DFT results

- trigonal ordered Hf0.5Zr0.5Se2 (P-3m1), +2% biaxial strain in the (0001) plane, other dimensions held: GW (G0W0@PBE) calculated smallest direct gap 1.597 eV
- Sc3Ga2N5 (Immm), on the lattice of Sc3In2N5: hybrid DFT (HSE06) calculated band gap 2.15 eV
- hexagonal Br2KPSn (P-6m2): DFT (PBEsol) lowest optical phonon at the zone centre (negative if imaginary) -227.1 cm⁻¹
- tetragonal BaMnSb2 (I4/mmm), -0.75% uniaxial strain along [001]: optB86b-vdW net moment 0.00 μB per atom
- monoclinic Ge3PbTe4 (Cm): DFT (PBEsol) energy of formation -0.14 eV per atom
- monoclinic GeIn2O7Si (Cm), -2.25% biaxial strain in the (001) plane, other dimensions held: DFT-LDA mean electron mass 0.31 electron masses
- rhombohedral CoFe2Ni2 (R-3m): DFT-LDA (remark: doubtful: it includes the strain energy of another functional's geometry) energy of formation 0.04 eV per atom
- trigonal CoNi3Si2 (P-3m1): DFT (PBE) lattice constant a 3.890 Å, lattice constant c 4.988 Å, density 7.395 g/cm³, mean distance to the nearest neighbour 2.333 Å
- cubic perovskite O3SrZr, at 2.5 GPa: rigid-ion Morse (force field) volume 14.2 Å³ per atom [experiment: O3SrZr (Pnma) at ambient pressure: volume = 13.79 Å³/atom (diffraction)]
- B1 InSe: DFT (PBE) density of states within about 0.2 eV of the Fermi level 0.519 states/eV per atom, mean Fermi velocity 8.148 10⁵ m/s, energy relative to the I4/mcm structure 7.17 meV/atom
- orthorhombic HfO4Si (Imm2), on the lattice of GeSiO4: DFT (PBEsol) (remark: doubtful) hole mass (harmonic mean over directions) 1.797 m_e
- trigonal ordered MgS0.5Te0.5 (P3m1): DFT (PBE) volume 28.3 Å³ per atom